Compound & Symmetry & System & Theory & Remark & ω_max(Γ) [1/cm] & expt. \\
\hline
GeMgN2 & R-3m & - & PBEsol & without LO-TO splitting & 670 & - \\
BiCoTi & F-43m & - & LDA & without LO-TO splitting & 243 & - \\
B4 OZn & - & (0001) biaxial strain, ε = +2.25% & PBEsol & without LO-TO splitting & 512 & OZn (P63mc): highest zone-centre phonon = 552 cm⁻¹ (the silent B1 mode, at 10 K, by inelastic neutron scattering, on a single crystal) \\
N2SiZn & P3m1 & - & LDA & without LO-TO splitting & 1018 & - \\
alpha-AlLiO2 & - & - & PBEsol & without LO-TO splitting & 715 & - \\
beta-brass (CuZn) & - & - & PBEsol & without LO-TO splitting & 210 & - \\
Al2CNNb4 & P-3m1 & - & PET-MAD-S 1.6 (machine-learned potential) & without LO-TO splitting & 629 & - \\
CrB-type CaSi & - & - & r2SCAN & without LO-TO splitting & 380 & CaSi (Cmcm): highest zone-centre phonon = 355.9 cm⁻¹ (film, micro-Raman at room temperature) \\
CuPdSbSn & P3m1 & - & PBEsol & without LO-TO splitting & 225 & - \\
C3HfZr2 & I4/mmm & - & PBEsol & without LO-TO splitting & 604 & - \\
Ti & P6/mmm & -1.5% biaxial strain in the (0001) plane, other dimensions held & PBEsol & without LO-TO splitting & 229 & - \\
Ca2N & R-3m & +1.5% equibiaxial strain in (0001), other strain components zero & PET-OMAD-S (machine-learned potential) & without LO-TO splitting & 387 & - \\
AlCuNi & P3m1 & - & LDA & without LO-TO splitting & 362 & - \\
rhombohedral YOF & R-3m & - & PBEsol & without LO-TO splitting & 487 & - \\
AlBP2 & P-4m2 & - & PBEsol & without LO-TO splitting & 666 & - \\
Cu2MoRu & P4/mmm & - & PBEsol & without LO-TO splitting & 259 & - \\